First-principles data

1. copper vanadium oxide (CuV6O15) (space group P1): r²SCAN (remark: the magnetic order is undecided) largest atomic magnetic moment 0.21 Bohr magnetons, spontaneous magnetization 0.01 T, magnitude of the spin polarisation P at the Fermi energy 47 %, min(E_non-FM) − EFM 0.0 meV per magnetic atom
2. chromium manganese tin nitride (CrMn6SnN2) (space group P4/mmm): r²SCAN largest atomic magnetic moment 4.02 Bohr magnetons, spontaneous magnetization 0.40 T, magnitude of the spin polarisation P at the Fermi energy 7 %
3. Ti-Cu-In compound Ti4Cu2In5 (space group I4/mmm): r²SCAN largest atomic magnetic moment 0.64 Bohr magnetons, spontaneous magnetization 0.00 T, magnitude of the spin polarisation P at the Fermi energy 0.00 %, min(E_non-FM) − EFM -20 meV per magnetic atom
4. Rh3SbTe (space group Cmcm): r²SCAN+rVV10 (remark: the magnetic order is undecided) largest atomic magnetic moment 0.12 Bohr magnetons, spontaneous magnetization 0.04 T, magnitude of the spin polarisation P at the Fermi energy 22 %, min(E_non-FM) − EFM 1 meV per magnetic atom
5. Li3Fe2F7 (space group C2/c): r²SCAN+U largest atomic magnetic moment 3.41 Bohr magnetons, spontaneous magnetization 0.00 T, min(E_non-FM) − EFM -9 meV per magnetic atom
6. calcium gold antimonide (Ca5Au2Sb) (space group I4/mcm): r²SCAN+rVV10 largest atomic magnetic moment 0.02 Bohr magnetons, spontaneous magnetization 0.02 T, magnitude of the spin polarisation P at the Fermi energy 17 %
7. NiCO3 (space group R-3c): r²SCAN largest atomic magnetic moment 1.67 Bohr magnetons, spontaneous magnetization 0.00 T, min(E_non-FM) − EFM -9 meV per magnetic atom [measured: ordered moment = 1.9 μB (for Ni, at 4.5 K, by neutron diffraction, on a powder)]
8. Fe-Al compound Fe3Al8 (space group C2/c): r²SCAN largest atomic magnetic moment 1.18 Bohr magnetons, spontaneous magnetization 0.00 T, magnitude of the spin polarisation P at the Fermi energy 0.00 %, min(E_non-FM) − EFM -53 meV per magnetic atom
9. BaCe(CO3)2F (space group R-3m): r²SCAN+rVV10 (remark: the magnetic order is undecided) largest atomic magnetic moment 0.94 Bohr magnetons, spontaneous magnetization 0.08 T, min(E_non-FM) − EFM 0.0 meV per magnetic atom
10. Ti5La4Si4O22 (space group C2/m): r²SCANh largest atomic magnetic moment 0.69 Bohr magnetons, spontaneous magnetization 0.06 T
11. La2CoSb4 (space group P-4m2): r²SCAN largest atomic magnetic moment 1.67 Bohr magnetons, spontaneous magnetization 0.00 T, magnitude of the spin polarisation P at the Fermi energy 0.00 %, min(E_non-FM) − EFM -34 meV per magnetic atom
12. La-Mg-Ir compound La23Mg4Ir7 (space group P63mc): r²SCAN (remark: the magnetic order is undecided) largest atomic magnetic moment 0.06 Bohr magnetons, spontaneous magnetization 0.01 T, magnitude of the spin polarisation P at the Fermi energy 0.00 %, min(E_non-FM) − EFM 1 meV per magnetic atom
13. manganese germanide (MnGe) (space group P4/mmm): r²SCAN largest atomic magnetic moment 3.80 Bohr magnetons, spontaneous magnetization 0.00 T, magnitude of the spin polarisation P at the Fermi energy 0.00 %, min(E_non-FM) − EFM -147 meV per magnetic atom [measured: MnGe (B20 cubic, P213): ordered moment = 1.83 μB (for Mn, 10 K, neutron powder diffraction); MnGe (cubic B20 (FeSi type), P213): saturation moment per atom = 1 μB (ceramic, high-field magnetisation)]
14. strontium holmium iridium oxide (Sr24HoIr7O48) (space group P-1): r²SCAN (remark: 4f moments left out; the magnetic order is undecided) largest atomic magnetic moment 1.21 Bohr magnetons, spontaneous magnetization 0.00 T, magnitude of the spin polarisation P at the Fermi energy 39 %, min(E_non-FM) − EFM -15 meV per magnetic atom
15. Hg3Cd8CrTe12 (space group P1): r²SCANh largest atomic magnetic moment 3.68 Bohr magnetons, spontaneous magnetization 0.06 T
16. scandium copper silicide (Sc2CuSi) (space group P21/m): r²SCAN+rVV10 largest atomic magnetic moment 0.20 Bohr magnetons, spontaneous magnetization 0.13 T, magnitude of the spin polarisation P at the Fermi energy 36 %, min(E_non-FM) − EFM 10 meV per magnetic atom
17. Mn-Ni-Al compound MnNiAl2 (space group I4/mmm): r²SCAN largest atomic magnetic moment 3.03 Bohr magnetons, spontaneous magnetization 0.00 T, magnitude of the spin polarisation P at the Fermi energy 0.00 %, min(E_non-FM) − EFM -125 meV per magnetic atom [measured: Ni0.5Mn0.5Al (alloy, Pm-3m): saturation moment per atom = 0.385 μB (4 K, vibrating sample magnetometry)]
18. CdPdAs4O12 (space group P-31m): r²SCAN largest atomic magnetic moment 1.39 Bohr magnetons, spontaneous magnetization 0.00 T, min(E_non-FM) − EFM -1 meV per magnetic atom
19. zinc nickel vanadium oxide (Zn15NiV16O48) (space group P1): r²SCAN+U (remark: the magnetic order is undecided) largest atomic magnetic moment 1.65 Bohr magnetons, spontaneous magnetization 0.19 T, min(E_non-FM) − EFM -3 meV per magnetic atom
20. europium iridium indium germanide (EuIr4In2Ge4) (space group I-42m): r²SCAN largest atomic magnetic moment 6.80 Bohr magnetons, spontaneous magnetization 0.00 T, min(E_non-FM) − EFM -5 meV per magnetic atom
21. nickel gallium oxide (NiGa2O4) (space group Imma): r²SCAN+U+rVV10 largest atomic magnetic moment 1.68 Bohr magnetons, spontaneous magnetization 0.00 T, min(E_non-FM) − EFM -6 meV per magnetic atom
22. TaVI6 (space group P-31m): r²SCAN (remark: the magnetic order is undecided) largest atomic magnetic moment 2.48 Bohr magnetons, spontaneous magnetization 0.00 T, min(E_non-FM) − EFM -1 meV per magnetic atom
23. Sr-Cd compound Sr6Cd5 (space group Immm): r²SCAN largest atomic magnetic moment 0.08 Bohr magnetons, spontaneous magnetization 0.01 T, magnitude of the spin polarisation P at the Fermi energy 3 %
24. Sc24FeSe23S24 (space group P1): r²SCAN largest atomic magnetic moment 2.71 Bohr magnetons, spontaneous magnetization 0.02 T
25. niobium fluoride (Nb2F5) (space group Im-3m): r²SCAN+rVV10 largest atomic magnetic moment 0.06 Bohr magnetons
26. hafnium ruthenium oxide (Hf7RuO16) (space group P1): r²SCAN largest atomic magnetic moment 1.11 Bohr magnetons, spontaneous magnetization 0.00 T, min(E_non-FM) − EFM -2 meV per magnetic atom
27. Ti7WC16O48 (space group P-1): r²SCAN largest atomic magnetic moment 0.69 Bohr magnetons, spontaneous magnetization 0.00 T, min(E_non-FM) − EFM -7 meV per magnetic atom
28. manganese gallium fluoride (MnGaF5) (space group C2/c): r²SCAN largest atomic magnetic moment 4.16 Bohr magnetons, spontaneous magnetization 0.00 T, min(E_non-FM) − EFM -5 meV per magnetic atom
29. TiVSiC (space group P-6m2): r²SCAN (remark: the magnetic order is undecided) largest atomic magnetic moment 0.32 Bohr magnetons, spontaneous magnetization 0.00 T, magnitude of the spin polarisation P at the Fermi energy 0.00 %, min(E_non-FM) − EFM -3 meV per magnetic atom
30. Co-Ga compound Co3Ga (space group Fm-3m): r²SCAN largest atomic magnetic moment 2.12 Bohr magnetons, spontaneous magnetization 1.28 T, magnitude of the spin polarisation P at the Fermi energy 61 %, min(E_non-FM) − EFM 73.5 meV per magnetic atom
31. Mn-Fe compound Mn2Fe7 (space group P-3m1): r²SCAN largest atomic magnetic moment 3.51 Bohr magnetons, spontaneous magnetization 2.71 T, magnitude of the spin polarisation P at the Fermi energy 64 %, min(E_non-FM) − EFM 54 meV per magnetic atom
32. CrIn8Si7O28 (space group Cm): B3LYP (remark: the magnetic order is undecided) largest atomic magnetic moment 1.52 Bohr magnetons, spontaneous magnetization 0.04 T